Simulation summary

r2SCAN meta-GGA gives monoclinic Ti<sub>2</sub>PdNiSi<sub>4</sub> (Pm) (at 3 GPa) a density of states N(E) averaged over approximately E<sub>F</sub> ± 0.2 eV of 0.379 states/eV per atom. PET-MAD-S 1.6 (machine-learned potential) predicts that MgZnCl4 (I41/amd) has a volume per atom of 20.6 Å³ per atom. SevenNet-0 (machine-learned potential) gives orthorhombic TiSe (titanium(II) selenide) (Pnma) (+1.6% uniaxial strain along [100]) a volume per atom of 17.6 Å³ per atom. In the lab, unstrained TiSe (Pnma) shows a volume of 17.56 Å³/atom (diffraction). DFT (PBEsol) gives quartz-type germanium(IV) oxide a computed bandgap of 3.09 eV. Experimentally, it has a band gap of 6.6 eV (hexagonal, quartz type). DFT-LDA gives NiS (F-43m) a density of states N(E) averaged over approximately E<sub>F</sub> ± 0.4 eV of 0.937 states/eV per atom and a highest Γ-point phonon frequency of the simulation cell of 380.5 1/cm. DFT-LDA predicts that Pt3Zn3Ge2 (Pm) has a density of states N(E) averaged over approximately E<sub>F</sub> ± 0.2 eV of 0.321 states/eV per atom. DFT (PBE) predicts that Pb2CdF6 (I4/mmm) has a lowest zone-center optical phonon frequency (negative if imaginary) of -68.09 1/cm, an average electronic part of the relative permittivity of 3.307, a n<sub>∞</sub> (orientational average) of 1.818 and a signed birefringence (n<sub>ε</sub> − n<sub>ω</sub>) of -0.005. Experiment gives Pb2CdF6 (alloy, Fm-3m) a refractive index of 1.7049 (at 632.8 nm, 293 K, prism refractometer). MACE-MPA-0 (machine-learned potential) gives beta-chromium orthophosphate (Cmcm) (-3% biaxial strain in the (001) plane) (remark: not the ground state) a volume per atom of 10.4 Å³ per atom. In the lab, unstrained CrPO4 (Imma) shows a volume of 11.74 Å³/atom (diffraction). DFT-LDA gives TaMoSe4 (P-6m2) (-1.2% biaxial strain in the (0001) plane) a density of states N(E) averaged over approximately E<sub>F</sub> ± 0.2 eV of 0.442 states/eV per atom, a strain energy of 4.382 meV/atom and an average in-plane stress (tensile positive) of -2.895 GPa. DFT (PBE) predicts that a sheet of WTaS<sub>3</sub>Se has a mean nearest-neighbour (NN) spacing of 2.459 Å, a thickness between the outermost atoms of 3.281 Å, a lattice parameter along the a axis of 3.305 Å, a lattice constant b of 5.734 Å and an average distance from the Ta site to its 6 nearest neighbors of 2.506 Å. DFT (PBEsol) predicts that hexagonal LiAlPF (P6<sub>3</sub>mc) has a harmonic average of the effective mass of holes over crystal directions of 0.279 m0. DFT (PBEsol) gives cubic TiPtSi (F-43m) a bulk modulus K of 180 GPa. PBE+D3(BJ) gives orthorhombic MgGeN2 (Pna21) (-3% biaxial strain in the (001) plane, other dimensions held) a computed smallest direct gap of 3.053 eV. Experimentally, MgGeN2 (Pna21) has a band gap of 4.28 eV (film, optical transmittance). DFT (PBE) gives half-Heusler YNiBi (F-43m) (+3% biaxial strain in the (001) plane) a strain energy of 21.15 meV/atom and an average in-plane stress (tensile positive) of 4.779 GPa. r2SCAN meta-GGA predicts that orthorhombic GeSi<sub>2</sub> (Imm2) has a lowest zone-center optical phonon frequency (negative if imaginary) of 109.8 1/cm. DFT (PBE) predicts that rhombohedral Al<sub>5</sub>P<sub>3</sub>As<sub>2</sub> (R3m) (+1% uniaxial strain along [0001]) (remark: without LO-TO splitting) has a highest Γ-point phonon frequency of 441 1/cm. rev-vdW-DF2 predicts that trigonal GeBiSb<sub>3</sub>Te<sub>7</sub> (P3m1) (-4.5% biaxial strain in the (11-20) plane, other dimensions held) has a strain energy of 44.28 meV/atom and an average in-plane stress (tensile positive) of -5.712 GPa. MACE-MPA-0 (machine-learned potential) predicts that orthorhombic NbPtNi (Imm2) has a lowest zone-center optical phonon frequency (negative if imaginary) of 118.6 1/cm. GFN1-xTB (tight binding) gives germanium-IV (at 4 GPa) a density of states N(E) averaged over approximately E<sub>F</sub> ± 0.2 eV of 0.173 states/eV per atom. r2SCAN meta-GGA predicts that orthorhombic KNa<sub>2</sub>Cl<sub>3</sub> (Immm) (+3% uniaxial strain along [100]) has a computed smallest direct gap of 5.668 eV. DFT (PBE) predicts that trigonal BaSrMg<sub>4</sub>P<sub>4</sub> (P-3m1) (remark: without LO-TO splitting) has a highest Γ-point phonon frequency of 355 1/cm. DFT-LDA gives IrMoO4 (Cmmm) (at 10 GPa) (remark: not the ground state) a net spin moment of 0.04 μB/atom. r2SCAN meta-GGA gives rhombohedral In<sub>4</sub>GaAsSb<sub>4</sub> (R-3m) a volume per atom of 26.2 Å³ per atom. DFT (PBEsol) gives monoclinic Rb<sub>4</sub>PdPtC<sub>4</sub> (C2/m) (+1.5% shear strain between [010] and [100]) a strain energy of 0.148 meV/atom and a shear stress component of 0.148 GPa. MACE-MPA-0 (machine-learned potential) predicts that orthorhombic TiTaO<sub>4</sub> (Cmmm) has a ΔH<sub>f</sub> of -3.02 eV atom⁻¹. DFT (PBEsol) predicts that tetragonal HfZrO<sub>4</sub> (hafnium zirconate) (P-4m2) (+1.6% biaxial strain in the (110) plane) has a strain energy of 6.690 meV/atom and an average in-plane stress (tensile positive) of 6.321 GPa. PBE+U gives trigonal NaSnNiF<sub>6</sub> (P321) a lattice parameter along the a axis of 9.465 Å and a cell parameter along the c axis of 4.737 Å. DFT (PBEsol) gives a sheet of VSnSe4 (-0.8% biaxial strain in its plane) a strain energy of 0.090 meV/atom and an average in-plane stress (tensile positive) of -0.446 N/m. r2SCAN meta-GGA predicts that trigonal RuCoNiSi<sub>6</sub> (P3m1) (+2% uniaxial strain along [1-100]) has a density of states N(E) averaged over approximately E<sub>F</sub> ± 0.2 eV of 0.308 states/eV per atom. DFT (PBE) predicts that Ag3In4Bi (Pm) has a volume per atom of 24.5 Å³ per atom. PET-OMAD-S (machine-learned potential) predicts that orthorhombic Ta<sub>2</sub>NbC<sub>3</sub> (Immm) has a volume per atom of 11.0 Å³ per atom. DFT (PBEsol) gives LuGaO3 (P63/mmc) (+1% biaxial strain in the (0001) plane) a lattice parameter along the a axis of 3.452 Å, a cell parameter along the c axis of 11.43 Å, a volumetric mass density of 8.242 g/cc, a mean nearest-neighbour (NN) spacing of 1.978 Å, a minimum first-shell distance around O of 1.895 Å and a longest center-to-vertex distance in the O coordination polyhedron of 1.993 Å. In experiments on unstrained LuGaO3 (phase not stated), the density is 8.8 g/cm³.